Crystal, Space group, Case, measured, Theory, Remark, Result
HfVO4, P21/c, -, -, DFT (PBE), -, density of states within about 0.4 eV of the Fermi level 0.412 states/eV per atom; spin polarisation near the Fermi level 98.68 %; largest spin moment on one atom 0.995 μB
calcite-type FeBO3, R-3c, "neutral B-on-Fe antisite, 40-atom cell", -, DFT (PBEsol), -, net spin moment of the cell 5.001 μB; largest spin moment on one atom 3.843 μB
Zn3SSe2, R3, -, -, PBE+D3, doubtful: it includes the strain energy of another functional's geometry, energy of formation -0.8 eV per atom
PtNi, -, "thin (100)-oriented layer, ~9 Å thick ({111} of the parent cubic lattice), outermost Pt replaced by Ru", -, DFT (PBE), -, net moment 0.7 μB per atom
Sn2Te2SSe, Cm, -, -, r2SCAN meta-GGA, doubtful: it includes the strain energy of another functional's geometry, energy of mixing from Sn2S3Se and Sn2Te3Se in the Cm structure 38.53 meV/atom
Ga8Se5S3, -, "neutral missing sulfur atom (site 1 of 3) in a sheet, 32-atom host supercell", -, DFT (PBEsol), -, ionization potential 5.6 eV
PtTe, R-3m, "bismuth dopant on a platinum site, substitution level 1/14", -, DFT (PBEsol), -, density of states within about 0.4 eV of the Fermi level 0.477 states/eV per atom
YCoC2, Amm2, -, -, r2SCAN meta-GGA, -, density of states within about 0.2 eV of the Fermi level 0.362 states/eV per atom; mean Fermi velocity 2.344 10⁵ m/s
(001) B1 PbS surface, -, film 14.8 angstroms in thickness, PbS (Fm-3m): ionisation energy 5 eV (photoemission threshold), HSE06 hybrid DFT, -, ionization potential 4.6 eV
InGaSe2, Cm, "sheet, 1 layer", -, HSE06@PBE, doubtful, electron affinity 3.8 eV
NiCoV2Ge2, P-4m2, -, -, DFT (PBE), -, net moment 0.2 μB per atom
(001) EuTe surface, Fm-3m, film 15.9 angstroms in thickness, -, DFT (PBE), doubtful: it includes the strain energy of another functional's geometry, surface energy 0.2 J/m²
(100) TiHfGe2Si2 surface, C2, film 4.4 angstroms in thickness, -, DFT (PBE), -, density of states within about 0.2 eV of the Fermi level 0.664 states/eV per atom
ReO3, P6_322, "vanadium dopant on a rhenium site, (0001)-oriented, in-plane biaxial strain of +1.5%, 1 of 6 sites doped", -, r2SCAN meta-GGA, -, density of states within about 0.4 eV of the Fermi level 0.263 states/eV per atom
InAl3Sc2N6, C2/m, -, -, r2SCAN meta-GGA, -, volume 10 Å³ per atom
Cd3SSeTe, Cm, -, -, AM05, -, volume 30 Å³ per atom
(110) Al5Co2 surface, C2/m, film 10.4 angstroms in thickness, -, DFT (PBE), doubtful: it includes the strain energy of another functional's geometry, surface energy 1.7 J/m²
(100) Rb3Cs3Cl3IBr2 surface, Cmm2, film 8.7 angstroms in thickness, -, HSE06 hybrid DFT, -, ionization potential 5.7 eV
4H-PbI2, P63mc, "In substituting for Pb, 1 in 8", -, PBE+D3(BJ), -, lattice constant a 4.537 Å; lattice constant c 14.00 Å; mean distance from the doped site to its 6 nearest neighbours 3.160 Å; change in volume per atom -0.896 %
BiSbI6, -, 2D form, -, DFT (PBEsol), -, electron affinity 3.9 eV
CuPtCo, P3m1, -, -, r2SCAN meta-GGA, -, density of states within about 0.2 eV of the Fermi level 0.818 states/eV per atom; mean Fermi velocity 4.053 10⁵ m/s; spin polarisation near the Fermi level -62.79 %; largest spin moment on one atom 2.042 μB
BiSbSeTe2, C2/m, -, -, PBE+D3(BJ), -, lattice constant a 19.85 Å; lattice constant b 4.241 Å; lattice constant c 7.362 Å; density 7.180 g/cm³; mean distance to the nearest neighbour 3.002 Å; β of the conventional cell 97.02 °
(001) TaAlO4 surface, C2/m, film 6.2 angstroms in thickness, -, DFT (PBEsol), -, electron affinity 2.6 eV
defect stannite In2HgTe4, -, -, In2HgTe4 (I-4): volume 33.81 Å³/atom (diffraction), SCAN, -, volume 35 Å³ per atom